crystal & space group & case & method & remark & result & expt. \\
\hline
PtNi$_{4}$Al$_{5}$ & #83 & -3% biaxial strain in the (001) plane, other dimensions held & EAM (force field) & doubtful: it relaxed to a cell whose proportions differ from the given one's by over 8% & energy relative to the unstrained cell 13.69 meV/atom; mean in-plane stress, positive in tension -5.969 GPa & - \\
GeBr$_{3}$ & #148 & - & PBEsol+D3 & - & calculated band gap 2.25 eV & - \\
Mg$_{4}$ZrAg$_{5}$ & #123 & - & r2SCAN+SOC & - & density of states within about 0.2 eV of the Fermi level 0.460 states/eV per atom & - \\
C$_{6}$Al$_{2}$Cl$_{10}$N$_{2}$Se$_{4}$ & #2 & - & LDA & - & mean electron mass 1.74 m_e & - \\
ZrPtS$_{4}$ & #10 & +2% biaxial strain in the (100) plane & r2SCAN+D3(BJ) & - & calculated smallest direct gap 1.124 eV & - \\
Sr$_{2}$YRuO$_{6}$ & #12 & - & WC & - & largest spin moment on one atom 1.502 μB & Sr2YRuO6 (P21/c): ordered moment 1.85 μB (for Ru, at a low temperature) \\
Ti$_{2}$CoAl$_{5}$ & #123 & at 4.5 GPa & PBEsol+DMFT & - & calculated band gap 0.00 eV & - \\
Sr$_{2}$RuCuZn$_{6}$ & #12 & - & HSE12s & - & volume 21.5 Å³/atom & - \\
ordered KFeAl$_{0.5}$Ga$_{0.5}$H$_{6}$ & #5 & +3% biaxial strain in the (001) plane, other dimensions held & PET-OMAD-S+D3(BJ) (machine-learned potential) & - & energy relative to the unstrained cell 5.561 meV/atom; mean in-plane stress, positive in tension 2.827 GPa & - \\
simple cubic BaBiO$_{3}$ & - & at 2 GPa & OFR2 & - & density of states within about 0.2 eV of the Fermi level 0.158 states/eV per atom & - \\
LiNiC$_{2}$O$_{6}$ & #148 & - & HSE06 & - & density of states within about 0.2 eV of the Fermi level 0.104 states/eV per atom; spin polarisation near the Fermi level 100 %; largest spin moment on one atom 1.560 μB & - \\
Mn$_{5}$HgSe$_{3}$Te$_{3}$ & #156 & - & PBEsol & - & density 5.389 g/cm³; mean distance to the nearest neighbour 2.580 Å; lattice constant a 4.304 Å; lattice constant c 21.04 Å; mean distance from the Mn site to its 4 nearest neighbours 2.624 Å & - \\